First-principles data

Crystal & Symmetry & Case & Functional & Calculated Eg [eV] & lab value \\
\hline
Ti3Fe4Ga & P4/mmm, #123 & - & HSE & 0.00 & - \\
CaMgZn2Se4 & Amm2, #38 & - & DD-r²SCANH & 3.27 & - \\
Nb6C3N & R3, #146 & - & HSE & 0.00 & - \\
Mg4SiGeO8 & F-43m, #216 & +1.5% biaxial strain in the (001) plane & HSE & 5.79 & - \\
Kr & Im-3m, #229 & - & HSE06+D3 & 8.64 & Kr (solid, Fm-3m): band gap = 11.61 eV \\
SrLa2HfO6 & R-3, #148 & - & HSE & 5.53 & - \\
CdZnSSe & P6_3mc, #186 & +2% biaxial strain in the (10-10) plane, other dimensions held & r²SCAN0 & 2.95 & Cd0.5Zn0.5S0.5Se0.5 (wurtzite, P63mc): band gap = 2.45 eV (film, 300 K, optical transmission) \\
LiAgAuTaTe4 & P222 & - & HSE & 1.47 & - \\
ZnSiSbAs & I212121 & - & HSE & 1.05 & - \\
HfRhPb & Pnma & - & N12 & 0.00 & - \\
Sb2S7 & P-1 & - & HSE06+D3(BJ) & 1.94 & - \\
Ba6SiGeO2 & I-42m, #121 & - & HSE12s & 0.27 & - \\
Fe5Al3 & Im-3m, #229 & +1% biaxial strain in the (001) plane & r²SCAN & 0.00 & - \\
Be3ZnTe3S & R3m, #160 & Cm order with 50% unlike pairs & HSE & 2.58 & - \\
VWO5 & C2/c, #15 & - & HISS & 0.00 & - \\
Hg3ZnS2Se2 & P3m1, #156 & -0.5% uniaxial strain along [1-100] & GGA-PBEsol & 0.00 & - \\
Cu4In2Al2S6TeSe & P1, #1 & at 1 GPa & GGA-PBEsol & 0.61 & - \\
Ti2SnS4Te2 & Cm & - & r²SCAN+rVV10 & 0.00 & - \\
Bi2Te3 & P-3m1, #164 & - & r²SCAN+D3(BJ) & 0.89 & Bi2Te3 (R-3m): band gap = 0.15 eV (300 K) \\
TlZnSbBr6 & P312 & on the lattice of TlCdSbBr6 & HSE & 3.46 & - \\
FeCo2Ni2 & R3m & -1.5% biaxial strain in the (0001) plane & r²SCAN & 0.00 & - \\
Cu3Al2Sn & Amm2, #38 & on the lattice of Cu3In2Sn & GGA-PBEsol & 0.00 & - \\
RbY2TlSe4 & P-6m2 & +2% biaxial strain in the (11-20) plane & HSE & 2.55 & - \\
Ti2NbSn & Cmcm, #63 & - & GGA-PBEsol & 0.00 & - \\
Ba2PtNiO6 & Fm-3m, #225 & - & AM05 & 0.00 & - \\
W2Pt2Se5Te3 & P3m1, #156 & - & HSE & 0.00 & - \\
YAu2Al2 & I4/mmm & - & PBEsol+SOC & 0.00 & - \\
C6H4F8N2O6 & P-1, #2 & - & GW (G0W0@HSE06) & 9.63 & - \\
CaAu5Ga2 & Immm, #71 & on the lattice of CaAu5Si2 & OFR2 & 0.00 & - \\
Hf3Ti2In3 & Immm, #71 & +1.2% shear strain between [001] and [100] & HSEsol+SOC & 0.00 & - \\
Mg3Pd4Cd2 & P-3m1, #164 & on the lattice of Mg3Pd4In2 & HSE & 0.00 & - \\
Ag2Sb2MnSe6 & C2 & C2 order with 67% unlike pairs & r²SCAN & 0.00 & - \\